Computed values

Formula & Space group & Case & Theory & Average volume per atom [Å³/atom] & experiment \\
\hline
Mg2Cd3Se3Te2 & R3m, #160 & - & PET-OMat-S (machine-learned potential) & 31.3 & - \\
C4H6Cl10Si4 & P-1 & at 2 GPa & HSE06+D3(BJ) & 16.3 & C4H6Cl10Si4 (P-1) at ambient pressure: volume 18.94 Å³/atom (293 K, diffraction) \\
VSnO4 & Pmn21, #31 & - & HSE06 & 12.1 & - \\
TiCoPtAl & F-43m & +2.4% uniaxial strain along [001] & PBEsol & 13.6 & - \\